Computed values

At the HSE06 level, CsKPdGe₂ [P6̄m2, #187] shows a lattice constant a of 6.020 Å, a c of 6.933 Å, a crystallographic density Dx of 3.233 g/cm^3, a mean nearest-neighbor separation of 2.775 Å, a distance from cesium to the closest atom in its first coordination shell of 3.475 Å and a distance from cesium to the furthest atom in its first coordination sphere of 3.475 Å. At the LDA level, AgCd₂InO₄ [I4̄2m, #121] (remark: without LO-TO splitting) shows a highest-frequency Γ mode without LO–TO splitting of 570 cm^-1. At the GGA-PBEsol level, Y₃AgO₆ [P2/m, #10] (on the lattice of La3AgO6) shows a lowest optical-branch frequency at the BZ center (negative for an imaginary mode) of -124.3 cm^-1. At the PBEsol+D3(BJ) level, MgZnSn₂P₃Sb [P1, #1] shows an atomic volume of 24.6 A^3/atom. At the LDA level, Zn₄SSe₂Te [Pmm2, #25] (+3.6% shear strain between [100] and [010]) shows a lowest optical-branch frequency at the BZ center (negative for an imaginary mode) of 47.93 cm^-1. According to WC, MoGe₂C₃ [P3m1, #156] has a computed energy gap of 0.00 eV. At the WC level, CeSeH [P63/mmc] shows a density of electronic states g(E) within roughly 0.2 eV on either side of the Fermi level of 2.070 states/eV per atom, a spin polarisation of the electronic states near the Fermi level of 92.32 % and a largest on-site spin moment of 0.880 μ_B. At the HSE06 level, BaSr₃Mg₂As₂P₂ [Cm, #8] (remark: doubtful: it includes the strain energy of another functional's geometry) shows a mixing energy relative to BaSr₃Mg₂As₄ and BaSr₃Mg₂P₄ in the Cm structure of -4.606 meV/atom. In experiments on unstrained NiSi2 (Fm-3m), the volume is 13.17 Å³/atom (diffraction). At the GGA-PBEsol level, NiSi₂ (nickel disilicide) [Fm3̄m, #225] (+2% uniaxial strain along [110]) shows an atomic volume of 13.1 A^3/atom. At the optB88-vdW level, La₃Y₂Si₂O₁₂ [C2/m, #12] (remark: doubtful: it includes the strain energy of another functional's geometry) shows a formation energy per atom of -3.44 eV atom⁻¹. According to HSE06+D3(BJ), Ti₂NbTe₂ [I4/mmm, #139] has a density of electronic states g(E) within roughly 0.2 eV on either side of the Fermi level of 0.436 states/eV per atom. At the HSE06 level, TiNb₂Ni₂Ru [I4/mmm, #139] shows a computed energy gap of 0.00 eV. At the HSE12 level, Ba2LaNdN2 [P4mm] shows a computed energy gap of 0.00 eV. At the GGA-PBEsol level, SrAg₂AlGe [C2, #5] shows a density of electronic states g(E) within roughly 0.4 eV on either side of the Fermi level of 0.384 states/eV per atom and a highest Γ-point phonon frequency of the simulation cell of 263.4 cm^-1. As measured, Ga0.25Al0.75N (alloy, P63mc) has a band gap of 5.2 eV (film, doped, 295 K, photoluminescence). At the r²SCANh level, ordered Ga₀.₂₅Al₀.₇₅N [Pm, #6] shows a computed Eg (direct) of 4.892 eV. According to PBE0, spinel CdIn2O4 [Fd-3m] (+1% uniaxial strain along [001], other dimensions held) has a computed Eg (direct) of 3.272 eV, a strain energy of 0.833 meV/atom and a σ_uniaxial (tensile > 0) of 1.924 GPa. Experimentally, CoFe (Pm-3m) has a volume of 11.66 Å³/atom (diffraction). According to vdW-DF2, B2 CoFe [Pm-3m] has an atomic volume of 12.2 A^3/atom. At the GGA-PBEsol level, LaInSe₂ [R3m, #160] shows an elastic modulus C13 of 28.07 GPa, an elastic modulus C33 of 44.99 GPa, an elastic modulus C44 of 16.10 GPa, a Poisson's ratio (Voigt–Reuss–Hill average) of 0.327, a polycrystalline longitudinal sound velocity of 3.139 km/s and a speed of sound (shear waves, polycrystal) of 1.591 km/s. At the GGA-PBEsol level, Mg3YAu4 [P4/mmm] shows a formation energy per atom of -0.66 eV atom⁻¹. At the r²SCAN level, Ti₆AgAl [P6̄m2, #187] shows a formation energy per atom of -0.08 eV atom⁻¹. At the MACE-MPA-0 (machine-learned potential) level, IrIn₂ [C2/m, #12] (+3% biaxial strain in the (001) plane) shows a lowest optical-branch frequency at the BZ center (negative for an imaginary mode) of 70.88 cm^-1. According to PET-OMat-S (machine-learned potential), TaNbSi2C4 [P3m1] (-4.5% biaxial strain in the (10-10) plane) has a strain energy of 63.00 meV/atom and an average in-plane normal stress (+ tensile, − compressive) of -18.60 GPa. At the GGA-PBEsol level, Cs₃RbAg₂Bi₂ [Pm, #6] (remark: doubtful) shows an average high-frequency dielectric constant of 7.877 and an orientationally averaged refractive index in the long-wavelength limit of 2.807. According to SCAN+rVV10, Sc₂SnSe [R3̄m, #166] (remark: doubtful: it includes the strain energy of another functional's geometry) has a formation energy per atom of -1.21 eV atom⁻¹. According to PET-MAD-S 1.6 (machine-learned potential), CaAuCu₄ [F4̄3m, #216] has an atomic volume of 14.8 A^3/atom. According to B3LYP, MgK₂ZnH₄F₂ [I4/mmm, #139] has a highest Γ-point phonon frequency of the simulation cell of 1481 cm^-1. According to r²SCAN, Ba₂AlSbO₆ [Fm3̄m, #225] (remark: doubtful) has a hole eff. mass (directional harmonic avg.) of 0.995 m₀. According to HSE12, Ag₂In₂SeS₃ [C2, #5] (+1% biaxial strain in the (001) plane) (remark: without LO-TO splitting) has a highest-frequency Γ mode without LO–TO splitting of 326 cm^-1. At the SevenNet-0 (machine-learned potential) level, NaInSnF₆ [P312, #149] (+1% biaxial strain in the (0001) plane, other dimensions held) (remark: without LO-TO splitting) shows a highest-frequency Γ mode without LO–TO splitting of 512 cm^-1. At the r²SCAN level, PtAl6 [C2/m] shows an atomic volume of 15.4 A^3/atom. According to SCAN, Ta2B [R3m] (on the lattice of Zr2B) has a density of electronic states g(E) within roughly 0.2 eV on either side of the Fermi level of 0.876 states/eV per atom. At the GGA-PBEsol level, Ta6NiPt3 [Amm2] (-0.75% biaxial strain in the (100) plane) shows an atomic volume of 16.1 A^3/atom.